rMS-RPBEl predicts that rhombohedral ZnIn$_2$GeO$_6$ [R3] has a hole conductivity effective mass (directional harmonic mean) of 2.023 m_0.

r2SCAN gives tetragonal MgBeGe$_2$P$_4$ [I-4] an E$_f$ of -0.32 eV/atom.

r2SCAN gives orthorhombic Ti$_2$ZnGe$_3$ [Amm2] (-2% equibiaxial strain in (100)) (remark: without LO-TO splitting) an ω$_{max}$(Γ) of 318 cm^-1.

PBEsol gives MgAl$_2$Se$_4$ spinel an average volume per atom of 22.1 Å3/atom.

HSEsol predicts that orthorhombic TlLiCu$_2$Br$_4$ [I222] (remark: without LO-TO splitting) has an ω$_{max}$(Γ) of 311 cm^-1.

PBEsol predicts that rhombohedral Ir$_2$Cu$_2$Ni [R-3m] has a total magnetic moment per atom of 0.01 μB per atom.

PET-MAD-S 1.6 (machine-learned potential) predicts that HfGeO4 [I-4m2] has a c$_{44}$ of 29.16 GPa, a Poisson's ratio from the Hill-averaged bulk and shear moduli of 0.384, a longitudinal sound speed in the polycrystalline material of 6.051 km/s, a transverse sound velocity v$_t$ of the polycrystalline aggregate of 2.627 km/s and a Debye characteristic temperature from elastic data of 383.2 K.

r2SCAN gives tetragonal Hf$_2$GeN$_4$ [I-42d] a hole conductivity effective mass (directional harmonic mean) of 0.863 m_0 and a maximum zone-centre vibrational frequency of the computational cell of 795.3 cm^-1.

optB86b-vdW predicts that monoclinic TiW$_3$ [C2/m] has a theoretical band gap of 0.00 eV.

PBEsol predicts that monoclinic Ba$_2$SnGeO$_6$ [P2$_1$] has an orientationally averaged electronic relative permittivity ε$_r$,∞ of 3.577 and a long-wavelength index of refraction (isotropic average) of 1.891.

PBEsol predicts that orthorhombic TaIrSi$_2$ [Pmc2$_1$] has a ρ(300 K) of 91.0 micro-ohm cm.

HISS predicts that cubic HfZnCuAl [F-43m] has a bulk modulus B of 126 GPa.

PBEsol predicts that Mg2AuAg [P4/mmm] (remark: without LO-TO splitting) has an ω$_{max}$(Γ) of 264 cm^-1.

PBEsol+D3 predicts that hexagonal SrCdOSe [P6$_3$mc] has a hole conductivity effective mass (directional harmonic mean) of 0.369 m_0.

PBEsol+D3 predicts that tetragonal H$_4$NBr (+1.5% uniaxial deformation along [100]) has an average volume per atom of 9.9 Å3/atom. As measured, unstrained H4NBr (P4/nmm) has a volume of 11.70 Å³/atom (diffraction).

vdW-DF3-opt2 gives orthorhombic NbW [Imma] an electronic density of states near the Fermi level (within about 0.4 eV) of 0.707 states/eV per atom.